First-principles data

At the PBE+D3(BJ) level, an ultrathin sheet of Bi2 Se1 Te2 (parallel-stacked bilayer, Te on top of Bi) shows a length of lattice vector a of 4.263 Å, an avg. NN distance rNN of 3.048 Å, a z_max − z_min of the atomic positions of 17.55 Å and a spacing d between monolayer centers in the bilayer of 10.28 Å.

At the vdW-DF-cx level, a sheet of AsSbSe2Te (two layers, turned 180°, Se over Te) (remark: doubtful: the k-points may have missed a band edge, or a crossing of bands) shows an electron affinity χ of 4.86 eV.

According to DFT-PBE, Cl2 I2 K1 Li2 Na1 in R3m, no. 160 (m/n superlattice, m = 1, n = 1) has a volume per atom of 27.7 Å^3/atom.

In experiments on BiOCl (P4/nmm), the band gap is 3.46 eV (experimental value quoted from Springer Materials). According to GW (G0W0@PBE), BiOCl in P4/nmm has a calculated energy band gap of 3.60 eV.

According to DFT-PBEsol, Mo1 S1 Se1 Ti1 in P3m1, no. 156 has a volume per atom of 15.1 Å^3/atom.

At the DFT-PBEsol level, iron manganese cobalt boride (Fe₂MnCoB₄) in Pm, no. 6 (m/n superlattice, m = 1, n = 1) shows a magnetic moment per atom of 0.54 μB per atom.

According to DFT-r2SCAN, Pd2GeSi in Pmc21 has a density ρ of 8.411 g/cm³, an avg. NN distance rNN of 2.458 Å, a length of lattice vector a of 3.532 Å, a unit cell dimension b of 6.203 Å, a c of 5.651 Å and a mean interatomic distance between palladium and its 10 nearest neighbouring atoms of 2.703 Å.

As measured, CdO (Fm-3m) has a volume of 12.95 Å³/atom (diffraction). According to DFT-r2SCAN, cadmium oxide in Fm3̄m, no. 225 has a volume per atom of 13.2 Å^3/atom.

According to MACE-MPA-0 (machine-learned potential), intermetallic Pt₂Pd₃ in Immm, no. 71 has a volume per atom of 15.4 Å^3/atom.

At the DFT-PBEsol level, lead zirconate in P4mm, no. 99 shows a me* of 0.33 m_e.

According to DFT-PBE, titanium molybdenum ruthenium nitride (TiMo₂RuN₂) in Imm2, no. 44 has a D(E) averaged from about 0.4 eV below to about 0.4 eV above EF of 0.579 states/eV per atom.

At the PET-OMAD-S+D3(BJ) (machine-learned potential) level, S2 Se1 Te1 Zn4 in P4̄m2, no. 115 (m/n superlattice, m = 1, n = 1) shows a formation energy per atom of -0.63 eV atom⁻¹.

According to DFT-PBE, S1 Se1 Te2 Zn4 in P3m1, no. 156 (m/n superlattice, m = 1, n = 1) has a density ρ of 5.113 g/cm³, an avg. NN distance rNN of 2.486 Å, a length of lattice vector a of 4.154 Å, a c of 13.64 Å, a mean interatomic distance between selenium and its 4 nearest neighbouring atoms of 2.511 Å and a mean interatomic distance between sulfur and its 4 nearest neighbouring atoms of 2.453 Å.

According to DFT-PBEsol, titanium niobium silicide (TiNbSi₂) in Immm, no. 71 has a D(E) averaged from about 0.4 eV below to about 0.4 eV above EF of 0.525 states/eV per atom.

At the DFT (LDA) level, an ultrathin sheet of S2 Si1 Ta2 shows a D(E) averaged from about 0.2 eV below to about 0.2 eV above EF of 0.361 states/eV per atom.

At the DFT-PBEsol level, strontium calcium iron oxide (SrCaFe₂O₄) in P4/mmm, no. 123 (m/n superlattice, m = 1, n = 1) shows a magnetic moment per atom of 0.73 μB per atom.

At the DFT-PBE level, Al2 As1 B2 N2 P1 in P3m1, no. 156 (m/n superlattice, m = 1, n = 1) shows a me* of 0.27 m_e.

At the DFT-PBEsol level, Ge1 Hf2 O8 Si1 in Cmmm, no. 65 shows a formation energy per atom of -2.86 eV atom⁻¹.

At the MACE-MPA-0 (machine-learned potential) level, MnFeCoNi2 in Pc (2 + 2 superlattice) shows a shear modulus (VRH average) of 85.62 GPa, a modulus of elasticity (Hill average) of 216.8 GPa, a VRH Poisson's ratio of 0.266, a longitudinal sound velocity vl (polycrystalline) of 5.666 km s⁻¹, a transverse wave speed cT in a polycrystalline solid of 3.199 km s⁻¹ and a Debye temperature from elastic constants of 470.7 K.

According to optB86b-vdW, a sheet of MoTe2 has an ionization energy of 5.06 eV.

At the PET-MAD-S 1.6 (machine-learned potential) level, intermetallic Mo₆AlIr in P4̄m2, no. 115 (m/n superlattice, m = 2, n = 2) shows a volume per atom of 15.2 Å^3/atom.

According to DFT-r2SCAN, an ultrathin sheet of lead selenide (remark: doubtful) has an ionization energy of 6.74 eV.

At the DFT-PBE level, As1 Nb1 P1 Ta1 in Imm2, no. 44 shows a D(E) averaged from about 0.4 eV below to about 0.4 eV above EF of 0.266 states/eV per atom.

According to SCAN, C2 Ta1 Ti1 V1 W1 in Pm, no. 6 (m/n superlattice, m = 1, n = 1) (remark: doubtful: it includes the strain energy of another functional's geometry) has a formation energy per atom of -0.52 eV atom⁻¹.